Calculations on Rb2PtC2 (P-3m1, #164) with PET-OMAD-S (machine-learned potential) yield an elastic constant C44 of 5.13 GPa and a Hill-averaged Poisson ratio of 0.310. With PBEsol, we obtain for Li2PtAl (F-43m) an elastic constant C44 of 66.18 GPa, a Hill-averaged Poisson ratio of 0.305, an aggregate compressional wave velocity V_P of 4.486 km/s, a v_t (polycrystal) of 2.375 km/s and a Debye temperature (elastic) of 332.4 K. Calculations on B2 NiAl with LDA yield an elastic constant C44 of 132.7 GPa, a Hill-averaged Poisson ratio of 0.305, an aggregate compressional wave velocity V_P of 6.889 km/s, a v_t (polycrystal) of 3.649 km/s and a Debye temperature (elastic) of 539.1 K. When it is measured, the C44 is 112.1 GPa (single crystal) and the Poisson's ratio is 0.307. Calculations on Ga3Sb2As (I-4m2, #119) with PET-OMAD-S (machine-learned potential) yield an elastic constant C44 of 39.44 GPa, a Hill-averaged Poisson ratio of 0.261, a Vickers hardness (empirical model) of 4.537 GPa, an aggregate compressional wave velocity V_P of 4.107 km/s, a v_t (polycrystal) of 2.335 km/s and a Debye temperature (elastic) of 259.2 K.